DFT results

crystal, symmetry, system, theory, remark, result, experiment
Mg3ZnS4, Cm, -, HSE06@PBE, -, calculated band gap 3.97 eV, -
SiGe2N4, P21/m, "neutral Ge vacancy defect (VGe) (site 2 of 2), 28-atom cell", DFT-PBEsol, -, net spin moment of the cell 4 μB; largest spin moment on one atom 0.593 μB, -
Pb5SeTe4(11-20) slab, R-3m, 4.5 Å film, HSEsol, -, electron affinity 3.48 eV, -
CdO, F-43m, -, SevenNet-l3i5+D3(BJ) (machine-learned potential), -, volume 16.8 Å³ per atom, CdO (Fm-3m): volume = 12.94 Å³/atom (diffraction)
Al2Ga2AsPSb2, Pm, -, PET-OMat-S (machine-learned potential), -, longitudinal speed of sound in a polycrystal 4.755 km/s; transverse speed of sound in a polycrystal 2.736 km/s; elastic Debye temperature 305.0 K, -
HgZnSeTe, P3m1, -, DFT (r2SCAN), doubtful: the gap is so narrow that the bands may be inverted, mean electron mass 0.03 electron masses, -
HfZr2N3, I4/mmm, "(001) surface, 20.6 Å film", DFT (r2SCAN), -, work function 1.95 eV, -
SnGeSi4, P3m1, "(11-20) surface, 4.0 Å film, hydrogen-capped", DFT (LDA), -, electron affinity 3.24 eV, -